Simulation summary

According to r2SCAN+U, KBaFeO3 (space group Cmce) has a calculated band gap of 3.3 eV.
At the r²SCAN level, delafossite LuAgO2 (space group R-3m) shows a calculated band gap of 2.5 eV.
According to r2SCAN+rVV10, Cs3As2Cl9 (space group P-3m1) has a calculated band gap of 2.6 eV.
At the r2SCAN+rVV10 level, InS (space group P63/mmc) shows a calculated band gap of 1.2 eV. Experimentally, InS (orthorhombic, Pnnm) has a band gap of 2.07 eV (4.2 K).
At the r²SCAN level, MgHgSi2P4 (space group I-4) shows a calculated band gap of 1.8 eV.
At the r²SCAN level, ScPdZn (space group Cmcm) shows a calculated band gap of 0.0 eV.
According to r2SCAN+rVV10, KPb2I5 (space group I4/mcm) has a calculated band gap of 2.2 eV.
At the r2SCAN+rVV10 level, rock salt ScBi shows a calculated band gap of 0.0 eV.
According to r²SCAN, BaGaF5 (space group P2_12_12_1) has a calculated band gap of 7.1 eV.
At the r2SCAN+U+rVV10 level, CdCl2-type NiI2 (space group R-3m) shows a calculated band gap of 1.6 eV. As measured, it has a band gap of 1.8 eV (single crystal, 100 K, photoconductivity).
At the r²SCAN level, Nb4N5 (space group I4/m) shows a calculated band gap of 0.0 eV.
According to r²SCAN, TaO(PO4) (space group Pnma) has a calculated band gap of 3.6 eV.